{"compound": "Li2PdAl", "space_group": "F-43m", "method": "PBEsol with the coupling to phonons", "γ [mJ/(mol K²)]": 4.68}
{"compound": "Li2Mg2HfTeSe4", "space_group": "C2/m", "method": "r2SCAN", "E_form [eV per atom]": -1.35}
{"compound": "In2VO5", "space_group": "Pnma", "expt.": "volume = 11.62 Å³/atom (diffraction)", "method": "r2SCAN", "average volume per atom [Å^3/atom]": 11.7}
{"compound": "YAl2SbS6", "space_group": "Pm", "method": "r2SCAN+rVV10", "magnetization M [μ_B/atom]": 0.00}